compound	space group	system	method	remark	result	measured
ordered Mg0.8Zn0.2O	C2/m	(100) surface, slab thickness = 12.9 Å	DFT (r2SCAN)	-	theoretical Eg 0.58 eV	-
rock-salt InP	Fm-3m	(110) surface, 5.8 Å film	rSCAN	-	work function φ 4.80 eV	InP (F-43m): work function 4.65 eV ((110) face)
ordered In0.5Ga0.5Sb	P3m1	(11-20) surface, slab thickness = 6.8 Å	DFT (LDA)	-	theoretical smallest direct gap 0.936 eV	bulk In0.5Ga0.5Sb (alloy, F-43m): band gap 0.43 eV
Hf2Ge	-	(101) film, about 8 Å thick, with Al for the outermost Hf	DFT (PBEsol)	-	average nearest-neighbor distance ⟨dNN⟩ 2.686 angstrom; thickness between the outermost atoms 6.587 angstrom; distance from a substituted site to the nearest host atom in the film 2.562 angstrom	-
ordered Ba0.5Sr0.5Hf0.5Zr0.5O3	P4/mmm	-	DFT (PBEsol)	-	cell parameter a 4.143 angstrom; lattice constant c 16.58 angstrom	-
ordered In0.5Ga0.5AlO3	R3	Li_i^×, 40-site supercell, all Δμ = 0 relative to the elemental phases	DFT (PBEsol)	-	E_f 0.86 eV	-
Ru5Rh	C2/m	(100) surface, slab thickness = 19.6 Å	DFT (PBE)	-	electronic density of states near the Fermi level (within about 0.2 eV) 1.166 states/eV per atom	-
ordered Mg0.5Cd0.5S0.5Te0.5	P3m1	-	DFT (PBEsol)	-	theoretical smallest direct gap 0.570 eV	-
Mg2ZnAl2Si3N8	Pm	-	DFT (PBEsol)	-	average distance between Zn and its 4 nearest neighbours 2.027 angstrom; average distance between Mg and its 4 nearest neighbours 2.019 angstrom	-
titania(B)	C2/m	(001) surface, slab thickness = 12.7 Å	DFT (LDA)	doubtful: the k-points may have missed a band edge, or a crossing of bands	E_vac − E_VBM 7.04 eV	TiO2 (P42/mnm): ionisation energy 7.57 eV (single crystal, (001) face, UPS work function plus XPS valence-band edge)
ordered WS1.5Te0.5	Pmn21	sheet, 4L	PBE+D3(BJ)	-	average nearest-neighbor distance ⟨dNN⟩ 2.458 angstrom; thickness between the outermost atoms 22.76 angstrom; average interlayer distance d 6.409 angstrom	-
AgCu	P4/nmm	(110) surface, slab thickness = 4.0 Å	DFT (PBEsol)	-	surface formation energy 1.36 J/m^2	-